First-principles data

* MgZnBeTe$_{3}$ (space group Cc): r2SCAN+rVV10 ρ 4.82 g/cc, formation energy ΔE$_{cp}$ relative to the most competing phases 29 meV atom⁻¹, crystal binding energy relative to isolated atoms 3.13 eV per atom
* RhBi$_{2}$ (space group Pa$\bar{3}$): r2SCAN+rVV10 ρ 11.82 g/cc, formation energy ΔE$_{cp}$ relative to the most competing phases 105 meV atom⁻¹, crystal binding energy relative to isolated atoms 3.73 eV per atom, density of states at the Fermi level 0.82 per eV per atom; vs expt.: RhBi2 (α, P21/c): density 11.86 g/cm³ (pycnometric)
* ZnMo$_{2}$O$_{7}$ (space group P2$_{1}$): DFT-r2SCAN formation energy from the elements -1.97 eV per atom
* NaNb3Bi2 (space group P4/mmm): DFT-r2SCAN ρ 8.77 g/cc, formation energy ΔE$_{cp}$ relative to the most competing phases -13 meV atom⁻¹, crystal binding energy relative to isolated atoms 4.33 eV per atom, density of states at the Fermi level 0.49 per eV per atom
* Pt$_{3}$B (space group P6$_{3}$22), (10$\bar{1}$0) facet: RPBE γ$_{surf}$ 1.23 J/m²
* Zr$_{7}$Nb$_{2}$N$_{9}$ (space group Fm$\bar{3}$m): DFT-r2SCAN calculated energy band gap 0.00 eV
* Ti$_{3}$N$_{2}$Cl$_{2}$ (space group R$\bar{3}$m): DFT-r2SCAN atomic volume 13.9 A^3/atom
* InGaTe$_{2}$ (space group Cm): DFT-r2SCAN magnetic moment per atom 0.00 Bohr magnetons per atom
* CsPd$_{3}$GeSi (space group P$\bar{6}$m2): DFT-r2SCAN bulk elastic modulus 84 GPa
* GaCrSiO$_{5}$ (space group Pnnm): DFT-r2SCAN maximum magnetic moment on an individual atom 2.33 μ_B, magnetisation μ$_{0M}$ 0.00 T, ferromagnetic stabilization energy relative to the lowest competing magnetic order -33 meV per magnetic atom
* GeSiTe$_{2}$Se$_{2}$ (space group C2): the study of doping limits (r2SCAN+rVV10, against HSE06's band edges) p-type doping limit above the VBM 0.11 eV
* Hg$_{2}$ReO$_{5}$ (space group P2$_{1}$/c): DFT-r2SCAN ρ 7.09 g/cc, formation energy ΔE$_{cp}$ relative to the most competing phases 6 meV atom⁻¹, crystal binding energy relative to isolated atoms 4.02 eV per atom
* NaAlS$_{2}$ (space group P$\bar{4}$m2): r2SCAN+rVV10 magnetic moment per atom 0.00 Bohr magnetons per atom
* TaNb5BiTe (space group Pmm2): DFT-r2SCAN atomic volume 18.7 A^3/atom
* Zn9Ge8Ta2O30 (space group R3): DFT-r2SCAN magnetic moment per atom 0.00 Bohr magnetons per atom
* HfTi$_{3}$N$_{4}$ (space group Pm$\bar{3}$m), (1 0 0) facet: DFT-r2SCAN γ$_{surf}$ 1.51 J/m²
* Sr$_{11}$EuBi$_{12}$Cu$_{12}$S$_{36}$ (space group Pm), (1 1 $\bar{1}$) facet: DFT-r2SCAN (remark: perhaps lowered by a distortion) γ$_{surf}$ 0.48 J/m²
* CuTaO$_{3}$ (space group R$\bar{3}$): DFT-HSE06 calculated energy band gap 3.25 eV; vs expt.: CuTaO3 (R-3c): band gap 2.23 eV (powder, diffuse reflectance)
* Ti$_{12}$O$_{23}$(O$_{2}$) (space group Cm): DFT-r2SCAN atomic volume 11.6 A^3/atom
* TaNi$_{2}$Ru (space group Cmcm), (1 1 0) facet: DFT-r2SCAN work function 4.84 eV
* Pr$_{2}$Co$_{2}$Al (space group C2/c): DFT-r2SCAN formation energy from the elements -0.12 eV per atom
* K$_{2}$VSbSe$_{2}$S$_{3}$ (space group Ama2): r2SCAN+rVV10 shear modulus μ 7 GPa, modulus of elasticity in tension 19 GPa
* NaCaVO$_{4}$ (space group Cmcm): DFT-r2SCAN ρ 3.05 g/cc, formation energy ΔE$_{cp}$ relative to the most competing phases 13 meV atom⁻¹, crystal binding energy relative to isolated atoms 5.59 eV per atom
* CaNi3Zn8 (space group I41/amd), (101) surface, slab: large: DFT-r2SCAN E$_{ads}$(C) from r2SCAN 2.53 eV, E$_{ads}$(O) from r2SCAN -1.16 eV, E$_{ads}$(C) − E$_{ads}$(O) (r2SCAN) 3.70 eV
* holmium tantalate (HoTaO$_{4}$) (space group P2/c): DFT-r2SCAN stabilisation energy of the self-trapped hole relative to the delocalised hole 0.50 eV, depth of the in-gap state of the self-trapped hole 1.87 eV
* CoGaB (space group Cmcm): DFT-r2SCAN formation energy from the elements 0.00 eV per atom
* Sr2MgH2O2 (space group I4/mmm): DFT-HSE06 atomic volume 14.7 A^3/atom
* Ni$_{11}$Ru$_{11}$Al$_{20}$Te$_{2}$ (space group P$\bar{4}$m2), (0 0 1) facet: PET-MAD, on structures that it relaxed and DFT didn't (remark: on (001), nearest to Ru) MLIP activation barrier E$_{a}$ for H$_{2}$ dissociation from the gas phase at MLIP-optimized geometries 1.31 eV, transition-state energy E$_{TS}$ for dissociative adsorption of H$_{2}$ (ML force field for both relaxation and energies) 1.31 eV
* NiAs-type titanium arsenide, (10$\bar{1}$0) facet: DFT-r2SCAN (remark: on (10−10), N next to Ti, H to As) r2SCAN dissociative adsorption energy of NH$_{3}$ (adjacent fragments) -1.35 eV
* terbium(III) selenide (Tb$_{2}$Se$_{3}$) (space group Fddd): DFT-r2SCAN ρ 6.28 g/cc, formation energy ΔE$_{cp}$ relative to the most competing phases -77 meV atom⁻¹
* MnRhB2 (space group Amm2): DFT-r2SCAN ρ 7.94 g/cc, formation energy ΔE$_{cp}$ relative to the most competing phases 96 meV atom⁻¹, crystal binding energy relative to isolated atoms 5.62 eV per atom, density of states at the Fermi level 0.36 per eV per atom
* SrLaSiO3N (space group Pnma), (101) surface: DFT-r2SCAN IP 4.14 eV